When BaSrHf2O6 (Fm-3m) is calculated with DFT-PBE, the formation energy is -3.46 eV atom⁻¹. We ran DFT-PBE on Ba2SrTi3O9 (P4mm) (under biaxial strain of -2.4% in the (001) plane) and found that its calculated minimum direct band gap is 2.594 eV. When MnPS3 (C2/m) is calculated with DFT (LDA), the calculated minimum direct band gap is 1.075 eV. As measured, it has a band gap of 3.0 eV. When octalithium stannate (P63cm) is calculated with DFT (LDA), the cell volume per atom is 9.3 Å3/atom. When Li8SnO6 (R-3) is measured, the volume is 8.77 Å³/atom (diffraction). When Ba2TiSnO6 (Pmm2) is calculated with GW (G0W0@PBE), the calculated bandgap energy is 3.22 eV. When BaAl4 (I4/mmm) (external pressure of 4 GPa) is calculated with DFT-r2SCAN, the unit cell dimension a is 4.449 Å, the length of lattice vector c is 11.15 Å, the theoretical density is 3.690 g/cm3, the average nearest-neighbor distance is 2.805 Å, the shortest bond length from Ba to its first coordination sphere is 3.412 Å and the maximum distance from Ba to its first-shell neighbors is 3.566 Å. When BaAl4 (tetragonal, I4/mmm) at ambient pressure is measured, a = 4.53 Å. When BaAl4 (I4/mmm) at ambient pressure is measured, the density is 3.54 g/cm³ (X-ray density). We ran PBE+U on MnCo2Nb2O8 (C2/c) and found that its unit cell dimension a is 19.58 Å, its unit cell dimension b is 6.048 Å, its length of lattice vector c is 5.223 Å and its β (conventional cell) is 90.60 °. When Cs6NiCdO2 (P-6m2) (under biaxial strain of -1% in the (10-10) plane) is calculated with DFT-PBEsol, the largest single-site spin moment (m_max) is 1.043 Bohr magnetons. When GeBi3SbTe7 (P3m1) is calculated with rev-vdW-DF2, the calculated bandgap energy is 0.32 eV. When PdMg2Zn (P4/mmm) is calculated with DFT-r2SCAN, the DOS within ~0.2 eV of E_F is 0.274 states/eV per atom and the average v_F is 11.14 10⁵ m/s. We ran DFT-PBEsol on Ca2BiNbO6 (P4/mmm) and found that its cell volume per atom is 14.7 Å3/atom. When alpha-elemental tin is calculated with rVV10, the calculated bandgap energy is 0.00 eV. Experimentally, it has a band gap of 0 eV (at an unstated temperature). When BaPbZr2O6 (Amm2) (external pressure of 12 GPa) is calculated with DFT-PBE (remark: doubtful), the directionally averaged hole effective mass (harmonic mean) is 1.584 m₀. We ran PET-OMat-S (machine-learned potential) on Li2TaAsO6 (R3) (ε_biax = +2.4% in the (0001) plane, all other strains zero) and found that its strain energy E_s is 10.85 meV atom⁻¹ and its average of the two in-plane principal stresses (tension taken as positive) is 7.053 GPa. We ran DFT-PBE on Sr2SnTiO6 (I4/m) and found that its formation energy is -2.75 eV atom⁻¹. We ran PET-OMat-S (machine-learned potential) on Co5Ag6Ir (P3m1) and found that its C44 is 29.17 GPa, its VRH Poisson's ratio is 0.352, its longitudinal sound velocity v_l (polycrystalline) is 4.236 km/s, its S-wave velocity of the polycrystalline material is 2.024 km/s and its elastic Debye temperature θ_D is 276.5 K.